Experimentally, unstrained C14H14N4O4 (P-1) has a volume of 9.93 Å³/atom (298 K, diffraction). With rVV10, we obtain for C14H14N4O4 in P-1 (+1.5% biaxial strain in the (100) plane) a V/N of 9.3 Å³ per atom.
Calculations on TiCoNi2Ge2 in P4mm with hybrid DFT (HSE06) yield a density of states within about 0.2 eV of the Fermi energy of 0.295 states/eV per atom, an electron spin polarization in an energy window around E_F of -26.33 % and a largest atomic spin magnetic moment of 2.315 μ_B.
With DFT-PBEsol, we obtain for V2CrP6 in P6/mmm a V/N of 12.4 Å³ per atom.
Calculations on Cr2PdCu in P4/mmm with EV93 yield a calculated energy gap of 0.00 eV.
With PET-OMat-S (machine-learned potential), we obtain for InAl2Ga2Sb5 in P1 a bulk modulus K of 43 GPa.
Calculations on Cr2MnFeO6 in C2/c with PBE+U yield a V/N of 11.4 Å³ per atom.
With DFT (r2SCAN), we obtain for KLiVF6 in P312 (remark: doubtful) an electron effective mass of 8.18 mₑ.
Calculations on V2ReS6 in Cm with rVV10 yield a density of states within about 0.2 eV of the Fermi energy of 0.467 states/eV per atom.
With hybrid DFT (HSE06), we obtain for ScInSe3 in P2/m a V/N of 31.8 Å³ per atom.
Calculations on CsCoS2 in R3m with hybrid DFT (HSE06) yield a ΔE_f of -0.67 eV per atom.
Calculations on ReTe2Cl12 in P-1 (-1.2% uniaxial strain along [001]) with r2SCAN+rVV10 yield a magnetization M of 0.20 μB/atom.
Calculations on CsCrS2O8 in P-3 with hybrid DFT (HSE06) yield a largest atomic spin magnetic moment of 2.847 μ_B.